r²SCAN+rVV10 predicts that ScHSSe [Cmc21] has a computed band gap of 1.30 eV. HSE12s gives YNbSe4 [I4_1/a, No. 88] (at 4 GPa) a computed band gap of 1.02 eV. HSE predicts that melonite (NiTe2) has a computed band gap of 0.00 eV. Experimentally, it has a band gap of 0 eV (a metal, no gap). HSE predicts that Pb3Mg2S5 [R3m] has a computed band gap of 2.07 eV. SOGGA predicts that Sc6AsN5 [P31m, No. 157] (+1% biaxial strain in the (0001) plane, other dimensions held) has a computed band gap of 1.75 eV. HSE gives NaLiNb2Se4 [P-3m1, No. 164] a computed band gap of 0.97 eV. r²SCAN+D3(BJ) gives C8H10N2O6 [P1, No. 1] (at 3 GPa) a computed band gap of 2.38 eV. HSE predicts that MgLa3N [Pmmm, No. 47] (-2% biaxial strain in the (010) plane) has a computed band gap of 0.00 eV. rVV10 predicts that β-O [R-3m] (-1% biaxial strain in the (0001) plane) has a computed band gap of 1.09 eV. r²SCAN predicts that LiAlSiGeO6 [P2, No. 3] (+1% biaxial strain in the (010) plane, other dimensions held) has a computed band gap of 4.90 eV. GGA-PBEsol predicts that alpha-TiAu (-1% biaxial strain in the (001) plane) has a computed band gap of 0.00 eV. r²SCAN predicts that B20 MnSi [P213] (at 5 GPa) has a computed band gap of 0.00 eV. Measurements on MnSi (P213) at ambient pressure find a band gap of 0 eV (a metal, no gap). HSE predicts that ZrMo2Se4Te2 [P3m1, No. 156] has a computed band gap of 0.00 eV. M06 gives Hg2Zn3Se3Te2 [R3m, No. 160] a computed band gap of 0.63 eV. DD-r²SCANH predicts that Na2AuCoO4 [Pm, No. 6] (at 6 GPa) has a computed band gap of 3.71 eV. HSE gives LaIrBiO6 [P-31c, No. 163] (on the lattice of LaIrSbO6) a computed band gap of 0.00 eV.